RbBO₂ [R3̄c] by HSE06 => ΔEf -2.34 eV per atom [experiment: formation enthalpy -232 kcal/mol (298 K)]
rock-salt NaBr [Fm3̄m] by r²SCAN => isotropic shear modulus 13.5 GPa, tensile modulus (isotropic) 33.8 GPa, aggregate Poisson's ratio 0.248, elastic tensor component C11 47.3 GPa, elastic tensor component C12 9.8 GPa, elastic tensor component C13 9.8 GPa [experiment: shear modulus 11.91 GPa (rock salt, 298 K, Hill average of single-crystal elastic constants, ultrasonic pulse), Young's modulus 29 GPa, Poisson's ratio 0.26 (cubic, polycrystal, 293 K), C11 40.37 GPa (NaCl type, single crystal, 298 K, adiabatic), C12 10.01 GPa (cubic, single crystal, 300 K)]
C15 YRh₂ by vdW-DF-cx => unit-cell parameter a 7.453 angstrom [experiment: a = 7.459 Å (diffraction)]
alpha-CoI₂ [P3̄m1] by BEEF-vdW => ΔEf -0.04 eV per atom [experiment: formation enthalpy -88.7 kJ/mol, or -0.306 eV/atom (298 K)]
CsCdAuS₂ [Cmme] by PBE => unit-cell parameter a 6.847 angstrom, lattice constant b 14.193 angstrom, c-axis length 6.217 angstrom [experiment: a = 6.583, b = 14.055, c = 6.037 Å (diffraction, on the paper's own axes)]
scheelite-type EuWO₄ by PBE => spin moment at the Eu site 6.62 μB, spin moment at the W site 0.07 μB
Cs₃Sb₂Br₉ [P3̄m1] by LDA => volume 33.9 A^3/atom [experiment: volume 37.80 Å³/atom (diffraction)]
Tl₂Hg₃S₄ [C2/c] by OFR2 => volume 25.6 A^3/atom [experiment: volume 25.07 Å³/atom (293 K, diffraction)]